First-principles data

Formula	Symmetry	Case	Theory	Remark	Result	observed
chalcopyrite MgSiP2	I-42d	-	M06-SX	-	theoretical VBM–CBM gap 2.00 eV	band gap 2.34 eV (chalcopyrite, UV-vis-NIR transmittance)
YGeNO2	Imma	-	r2SCAN	-	ΔH_f -2.04 eV atom⁻¹	-
RuIrNiAl3	P4mm	-	RPA@r2SCAN	-	ΔH_f -0.79 eV atom⁻¹	-
SnP2	Pa-3	-	LDA	-	electronic density of states near the Fermi level (within about 0.4 eV) 0.261 states/eV per atom	-
Ba2FeO3	Immm	-	HSE06	doubtful	ΔH_f -2.29 eV atom⁻¹	-
VRuNiAu	Pmmm	-	PBEsol	-	B_0 246 GPa	-
HfSiC2	Pmc2_1	ε_biax = -3.6% in the (001) plane	PET-OMAD-S (machine-learned potential)	-	volume per atom 12.1 Å³ per atom	-
CaGeO3 perovskite	Pnma	ε_biax = -2.25% in the (100) plane	PBEsol	-	theoretical minimum vertical band gap 2.789 eV	-
TaIrCuAl	F-43m	-	PBEsol	without LO-TO splitting	top zone-centre optical mode 283 cm-1	-
Rb2HfCl2I4	C2/m	-	r2SCAN	without LO-TO splitting	top zone-centre optical mode 292 cm-1	-
CaZn3O4	Pm-3m	-	AM05	-	ΔH_f -1.75 eV atom⁻¹	-
Zr2RhNiCu2Al2	P-4m2	-	HSE06	-	volume per atom 15.0 Å³ per atom	-
Hf2RuCu	Fm-3m	-	PBEsol	-	elastic constant C44 69.60 GPa; Poisson's ratio (Hill) 0.373; isotropic aggregate V_P 4.271 km s⁻¹; polycrystalline transverse sound velocity 1.921 km s⁻¹; Debye temperature from elastic constants 253.1 K	-
RhCu	Amm2	-	AM05	-	electronic density of states near the Fermi level (within about 0.2 eV) 1.340 states/eV per atom	-
Ba4Li3AgAs4	Imm2	-	r2SCAN	-	ΔH_f -1.13 eV atom⁻¹	-
AgAlIn2	Amm2	-	HSE06	doubtful: the k-mesh, or the interpolation on it, may be too coarse	electronic density of states near the Fermi level (within about 0.2 eV) 0.342 states/eV per atom; ⟨v_F⟩ 11.58 10⁵ m/s	-
Si2ZrTiO8	Cmm2	-	DSH	-	theoretical VBM–CBM gap 4.71 eV	-
TaB	Cmcm	+3% [100]/[010] shear strain	r2SCAN	-	electronic density of states near the Fermi level (within about 0.2 eV) 0.199 states/eV per atom; ⟨v_F⟩ 6.796 10⁵ m/s; E_strained − E_unstrained 7.799 meV/atom; shearing stress 7.476 GPa	-
MgCdSe2	R3m	-	HSE06	-	theoretical VBM–CBM gap 2.28 eV	-
TaAu	P4/nmm	-	PBEsol	-	lowest zone-center optical phonon frequency (negative if imaginary) 50.99 cm-1	-
Sr4H3F5	P-43m	-	EV93	-	directionally averaged hole effective mass (harmonic mean) 5.564 mₑ	-
Hf2ZrSeTe5	P3m1	-	rVV10	-	B_0 30 GPa	-
SrCaMgGa	F-43m	-	OFR2	-	ΔH_f -0.21 eV atom⁻¹	-
MnAl	Pm-3m	(111) in-plane biaxial strain of +2%, no out-of-plane cell relaxation	TPSS	-	electronic density of states near the Fermi level (within about 0.2 eV) 0.648 states/eV per atom; ⟨v_F⟩ 4.567 10⁵ m/s; spin polarisation of the electronic states near the Fermi level -46.69 %; largest local magnetic moment (spin contribution) 3.218 μ_B	unstrained MnAl (τ, P4/mmm): ordered moment 1.94 μB (for Mn)
HfZr3Pt2	P4mm	-	PET-OMat-S (machine-learned potential)	-	B_0 140 GPa	-
ε-CoSi	-	-	PBEsol	without LO-TO splitting	top zone-centre optical mode 441 cm-1	highest zone-centre phonon 423.4 cm⁻¹ (B20 cubic, single crystal, 40 K, inelastic neutron scattering)
NiAs-type TiSe	P6_3/mmc	-	HISS	doubtful: the run may have ended in a false, metastable or unconverged electronic or spin state	lowest zone-center optical phonon frequency (negative if imaginary) 175.1 cm-1	-
BeMgCd2Te2Se2	Cmm2	-	PBEsol	-	ΔH_f -0.58 eV atom⁻¹	-
MgYZnGe2	P3m1	-	WC	-	electronic density of states near the Fermi level (within about 0.2 eV) 0.412 states/eV per atom	-
LiAlSe2	R-3m	-	SCAN	-	directionally averaged hole effective mass (harmonic mean) 0.510 mₑ	-
Mn3Si	Pm-3n	on the lattice of Mo3Si	HSE06	-	magnetization M 2.91 μB/atom	-
RuB2	Pmmn	-	r2SCAN+D3(BJ)+SOC	-	theoretical VBM–CBM gap 0.00 eV	band gap 0 eV (a metal, no gap)